{"compound": "ordered Zr₀.₅Ti₀.₅O₂", "space_group": "Pc", "system": "+1.5% uniaxial strain parallel to [100]", "method": "PBEsol", "remark": "doubtful", "average electron effective mass [mₑ]": 1.76}
{"compound": "ordered Ga₀.₇₅Al₀.₂₅P", "space_group": "Cm", "method": "r²SCAN", "remark": "doubtful", "average electron effective mass [mₑ]": 0.33}
{"compound": "orthorhombic silicon disulfide", "method": "PBE+D3(BJ)", "average electron effective mass [mₑ]": 0.91}
{"compound": "InAl3O6", "space_group": "R32", "system": "R3 order with 38% unlike pairs", "method": "PBEsol", "average electron effective mass [mₑ]": 0.35}
{"compound": "RbLiTa2O6", "space_group": "R32", "method": "PBEsol", "average electron effective mass [mₑ]": 0.46}
{"compound": "Ba₃HfTi₂O₉", "space_group": "Pmm2", "system": "ε_biax = +1.6% in the (001) plane", "method": "LAK", "average electron effective mass [mₑ]": 1.00}
{"compound": "LaY₃O₆", "space_group": "R3", "system": "+2.4% (0001) biaxial strain, out-of-plane dimension fixed", "method": "PBE", "average electron effective mass [mₑ]": 0.54}
{"compound": "ZrPtS₄", "space_group": "C2/m", "method": "LDA", "average electron effective mass [mₑ]": 0.39}
{"compound": "beta-quartz GeO2", "space_group": "P6222", "method": "PBE", "average electron effective mass [mₑ]": 0.41}
{"compound": "Sn₂BiTaO₆", "space_group": "R3̄", "method": "r²SCAN", "average electron effective mass [mₑ]": 0.98}
{"compound": "BaSrZrPbO6", "space_group": "Pmmm", "method": "r²SCAN", "average electron effective mass [mₑ]": 0.31}
{"compound": "RbScO2", "space_group": "P63/mmc", "system": "-4.5% biaxial strain in the (0001) plane", "method": "LDA", "average electron effective mass [mₑ]": 0.54}
{"compound": "beta-copper(I) chloride", "system": "+0.8% uniaxial strain parallel to [11̄00]", "experiment": "unstrained CuCl (F-43m): electron mass 0.5 m_e (quoted handbook value)", "method": "revPBE", "average electron effective mass [mₑ]": 0.29}
{"compound": "ordered Ge₀.₂₅Si₀.₇₅O₂", "space_group": "C2", "system": "ε_biax = -1% in the (001) plane", "method": "RPBE", "average electron effective mass [mₑ]": 0.81}
{"compound": "ordered In₀.₂₅Sc₀.₅Al₀.₂₅N", "space_group": "P4̄m2", "system": "ε_biax = +0.75% in the (001) plane", "method": "AM05", "average electron effective mass [mₑ]": 0.30}
{"compound": "Ga₃PAsSb", "space_group": "Cm", "method": "PBE+D3(BJ)", "average electron effective mass [mₑ]": 0.05}